DFT results

Crystal, Symmetry, Functional, Remark, Result, lab value
MnPS3, "C2/m, No. 12", revTPSS, it relaxed far from the starting structure, spin contribution to the Mn magnetic moment 4.23 μB, "ordered moment = 4.43 μB (for Mn, by neutron diffraction)"
MnGa4, "Im-3m, No. 229", DFT (PBEsol), -, spin contribution to the Mn magnetic moment 1.01 μB, "ordered moment = 0.8 μB (cubic PtHg4 type, for Mn, 1.5 K, neutron powder diffraction)"
MnPd, "Pm-3m, No. 221", AM05, -, spin contribution to the Mn magnetic moment 3.60 μB, "MnPd (CuAuI type, P4/mmm): ordered moment = 4.4 μB (for Mn, 298 K, neutron diffraction)"
L21 Ru2MnGe, -, vdW-DF2, -, spin contribution to the Mn magnetic moment 3.07 μB, "ordered moment = 3.8 μB (for Mn, neutron diffraction)"
BaMnF4, "Cmc2_1, No. 36", r2SCAN+D3, -, spin contribution to the Mn magnetic moment 4.16 μB, "ordered moment = 4.8 μB (for Mn, neutron diffraction)"
pyrophanite (MnTiO3), R-3, revTPSS, -, spin contribution to the Mn magnetic moment 3.93 μB, "ordered moment = 4.55 μB (trigonal, for Mn, 4.2 K)"
SrMn2As2, "P-3m1, No. 164", PBE+D3, -, spin contribution to the Mn magnetic moment 3.41 μB, "ordered moment = 3.6 μB (trigonal CaAl2Si2-type, for Mn, neutron diffraction)"
jacobsite (MnFe2O4), -, DFT (PBE), -, spin contribution to the Mn magnetic moment 3.08 μB; spin contribution to the Fe magnetic moment 3.61 μB, "ordered moment = 4.6 μB (spinel, for Mn, 4.2 K, tetrahedral A-site average, about 81% Mn, rest Fe, neutron diffraction), ordered moment = 4.6 μB (spinel, for Fe, 4.2 K, octahedral B site, neutron diffraction)"
L12 Mn3Ir, "Pm-3m, No. 221", HSEsol, -, spin contribution to the Mn magnetic moment 4.17 μB, "ordered moment = 2.6 μB (L12 (AuCu3 type), for Mn)"
β-MnS, -, AM05, -, spin contribution to the Mn magnetic moment 3.67 μB, "ordered moment = 5 μB (β, zinc blende, for Mn)"
iseite (Mn2Mo3O8), -, rVV10, -, spin contribution to the Mn magnetic moment 3.85 μB; spin contribution to the Mo magnetic moment 0.02 μB, "ordered moment = 4.3 μB (for Mn, 4.2 K, neutron powder diffraction)"
chalcopyrite MnGeP2, -, B3LYP, -, spin contribution to the Mn magnetic moment 4.16 μB, -
BaMnO3, "P6_3mc, No. 186", MS2, -, spin contribution to the Mn magnetic moment 2.26 μB, "BaMnO3 (hexagonal, P63/mmc): ordered moment = 3 μB (for Mn, 1.8 K)"
α-Mn3O4, -, r2SCAN0, -, spin contribution to the Mn magnetic moment 4.09 μB, "ordered moment = 4.2 μB (give or take 0.1, for Mn²⁺ on the tetrahedral site, the largest, at 10 K, by neutron diffraction, on a powder of the natural mineral)"
Mn2ZnAs2, "P-3m1, No. 164", DFT (r2SCAN), -, spin contribution to the Mn magnetic moment 3.95 μB, -
BiMn2O5, "Pbam, No. 55", vdW-DF-cx, -, spin contribution to the Mn magnetic moment 2.95 μB, -
Mn5Si3O12, Ia-3d, HSEsol, -, spin contribution to the Mn magnetic moment 4.37 μB, -
MnSn2, "I4/mcm, No. 140", B3LYP, -, spin contribution to the Mn magnetic moment 4.06 μB, "ordered moment = 2.36 μB (CuAl2 (C16) type, for Mn, 77 K, neutron diffraction)"
Pb2MnO4, "P-42_1c, No. 114", r2SCAN+D4, -, spin contribution to the Mn magnetic moment 2.46 μB, -
half-Heusler MnPtSn, -, PBE+D3, -, spin contribution to the Mn magnetic moment 3.66 μB, "ordered moment = 3.52 μB (cubic half-Heusler, for Mn, 2 K, powder neutron diffraction)"
hauerite (MnS2), -, r2SCAN+D3, D3 may have made this false, spin contribution to the Mn magnetic moment 4.24 μB, "ordered moment = 5 μB (for Mn, 4.2 K)"
CaMn2O4, Pbcm, hybrid DFT (HSE06), -, spin contribution to the Mn magnetic moment 3.27 μB, "ordered moment = 3.6 μB (orthorhombic, for Mn, 4.2 K)"
Bi2MnTe4, R-3m, hybrid DFT (HSE06), -, spin contribution to the Mn magnetic moment 4.59 μB, "ordered moment = 4.04 μB (for Mn, 10 K, neutron powder diffraction)"
Cu2Sb-type Mn2Sb, -, LAK, -, spin contribution to the Mn magnetic moment 4.37 μB, "ordered moment = 2.13 μB (Cu2Sb type, for Mn, Mn I site)"
BaMn2As2, "I4/mmm, No. 139", rev-vdW-DF2, -, spin contribution to the Mn magnetic moment 3.26 μB, "ordered moment = 3.9 μB (ThCr2Si2 type, for Mn)"
Heusler-type Mn3Si, -, r2SCANh, -, spin contribution to the Mn magnetic moment 4.00 μB, "ordered moment = 2 μB (Heusler type, for Mn, Mn I site, approximate)"
calcite-type MnCO3, -, DFT (r2SCAN), -, spin contribution to the Mn magnetic moment 4.27 μB, "ordered moment = 5 μB (calcite, for Mn)"
cubic perovskite KMnF3, "Pm-3m, No. 221", r2SCAN+D3, -, spin contribution to the Mn magnetic moment 4.18 μB, "ordered moment = 5.1 μB (perovskite, for Mn, neutron diffraction)"
orthorhombic TbMnO3, -, r2SCAN+D3, 4f moments left out, spin contribution to the Mn magnetic moment 3.23 μB, "ordered moment = 3.95 μB (for Mn, the largest moment in an elliptical cycloid, at 12 K, by neutron diffraction, on a powder)"
Mn3Al2Si3O12, Ia-3d, r2SCAN+rVV10, -, spin contribution to the Mn magnetic moment 4.31 μB, -
hexagonal HoMnO3, "P6_3cm, No. 185", DFT (PBEsol), 4f moments left out, spin contribution to the Mn magnetic moment 2.99 μB, "ordered moment = 3.5 μB (hexagonal, for Mn, 4.2 K)"
perovskite NaMnF3, -, DFT (PBEsol), -, spin contribution to the Mn magnetic moment 4.09 μB, -